DFT results

At the GGA-PBEsol level, a (10-10) film of Hf2ZnC (about 8 Å thick (on the ordered crystal's own axes), with In for the outermost Zn) shows a density of states within about 0.2 eV of the Fermi level of 0.639 states/eV per atom.

According to HSE, a (110) thin film of Zr2Al3 (~9 Å thick ({210} of the parent cubic lattice)) has a calculated band gap of 0.00 eV.

At the RS-DDH level, orthorhombic SrPb2Te2Se [Immm] shows a calculated band gap of 1.41 eV.

According to optB86b-vdW, W5MoIr5Cu [Pm] has a density of states within about 0.4 eV of the Fermi level of 0.605 states/eV per atom.

At the SG4 level, the (11-20) surface of MgCd4Te5 [R3m] (4.6 Å film) (remark: doubtful: it includes the strain energy of another functional's geometry) shows a surface energy of 0.22 J/m².

At the MS-PBEl level, hexagonal LaY2In6 (10-10) [P6/mmm] (slab thickness = 22.1 Å) (remark: doubtful) shows a density of states within about 0.2 eV of the Fermi level of 0.483 states/eV per atom.

According to r²SCAN, tetragonal Pd2CuSn [P4/mmm] has a lattice constant a of 3.999 Å and a lattice constant c of 3.839 Å.

At the HSE level, orthorhombic NiSbAs [Pmn2_1] shows a calculated band gap of 0.00 eV.

At the r²SCAN level, the (10-11) surface of Ti7Ni6 [R-3m] (12.3 Å film) shows a density of states within about 0.2 eV of the Fermi level of 1.255 states/eV per atom.

According to BLYP, trigonal TiAg2F8 [P-3m1] has a density of states within about 0.4 eV of the Fermi level of 0.472 states/eV per atom.

At the r²SCAN level, the (11-20) surface of CsPbTlCl6 [P312] (3.6 Å film) shows a surface energy of 0.14 J/m².

At the r2SCAN+SOC level, a neutral Al interstitial in LaIrAl6 [P4/mmm] (32-atom cell) shows a density of states within about 0.4 eV of the Fermi level of 0.304 states/eV per atom.

According to vdW-DF-C09, orthorhombic Ir3Co (100) [Imm2] (slab thickness = 6.7 Å) has a work function of 4.49 eV.

At the r²SCAN level, a neutral selenium-on-palladium antisite defect in monoclinic Ba4PdSeI2 [P2/m] (supercell size: 32 atoms) shows a mean outward shift of the defect site's first shell of neighbours of 0.084 Å and a largest shift of a host atom of 0.184 Å.

According to PBEsol+DMFT, gallium replacing manganese in tetragonal manganese mononitride [I4/mmm] (sublattice concentration 1/16) has a largest lasting moment of a d shell in the paramagnet of 3.406 μB and a largest instantaneous moment of a d shell of 3.635 μB.

According to HSE, tetragonal Sc4Ru3Si (110) [P4/mmm] (slab thickness = 9.1 Å) has a work function of 4.09 eV.

At the GGA-PBEsol level, a (001) thin film of Pd3AuSn (roughly 9 angstroms thick, using the ordered phase's crystallographic axes, outermost tin atoms replaced by indium) shows a work function of 4.97 eV.

According to r2SCAN+rVV10, indium replacing aluminum in monoclinic Al2Te5 [C2/m] (sublattice concentration 1/10) has a calculated widest gap near the Fermi level of 1.112 eV and a calculated gap between filled and empty levels of 1.112 eV.

According to GGA-PBEsol, tetragonal dicesium pentafluoroaluminate [P4/mmm] has a volume of 20.4 Å³ per atom. In experiments on Cs2AlF5 (Pmn21), the volume is 19.29 Å³/atom (295 K, diffraction).

At the BEEF-vdW level, a neutral Fe-on-La antisite in LaFeO3 [Imma] (40-atom cell, from the pure elements) (remark: doubtful: it includes the strain energy of another functional's geometry) shows a formation energy of 7.79 eV.

At the HSE level, a neutral As-on-In antisite (site 3 of 6) in In6AlAs6Sb [R3m] (42-atom cell) shows a calculated widest gap near the Fermi level of 0.307 eV, a calculated gap between filled and empty levels of 0.307 eV, a net spin moment of the cell of 0.000 μB and a largest spin moment on one atom of 0.000 μB.

According to LAK, lead replacing magnesium (next to 12 Mg) in cubic Mg7Au [Fm-3m] (sublattice concentration 1/56) (remark: doubtful) has a density of states within about 0.4 eV of the Fermi level of 0.423 states/eV per atom.

According to r²SCAN, the (110) surface of Nb2Rh2InSb [I-42d] (8.7 Å film) has a work function of 4.20 eV.

At the OFR2 level, a (010) thin film of Ni2GaP (roughly 8 angstroms thick, using the ordered phase's crystallographic axes, outermost phosphorus atoms replaced by antimony) shows a work function of 4.56 eV.

At the PBEsol+DMFT level, silicon replacing manganese in C38-type manganese aluminum germanide (sublattice concentration 1/8) shows a largest lasting moment of a d shell in the paramagnet of 2.128 μB and a largest instantaneous moment of a d shell of 2.702 μB.

At the HSE level, a neutral carbon vacancy (site 5 of 6) in trigonal Nb2WSi3C6 [P3m1] (supercell size: 48 atoms) shows a density of states within about 0.4 eV of the Fermi level of 0.225 states/eV per atom.

At the r2SCAN+D3(BJ) level, chlorine replacing sulfur (site 2 of 6) in monoclinic ScAs3S6 [P2_1/m] (sublattice concentration 1/24) shows a substitution energy of 0.19 eV.

According to rev-vdW-DF2, orthorhombic Pb4CdS5 [Immm] has a hole mass (harmonic mean over directions) of 0.326 m_e.

At the HSE level, a neutral barium vacancy (16-fold site) in monoclinic Ba3Au2In7 [C2/m] (supercell size: 36 atoms) shows a density of states within about 0.4 eV of the Fermi level of 0.412 states/eV per atom.

At the r2SCAN+D3(BJ) level, chlorine replacing bromine in tetragonal Ca3Cu2O4Br2 [I4/mmm] (10% Cl doping) shows a density of states within about 0.4 eV of the Fermi level of 0.139 states/eV per atom.

At the SevenNet-0 (machine-learned potential) level, BeCd2Hg2S5 [P1] shows a bulk modulus of 54 GPa.

According to GGA-PBEsol, Nb2VMo5 [I4/mmm] has a formation energy of -0.09 eV per atom.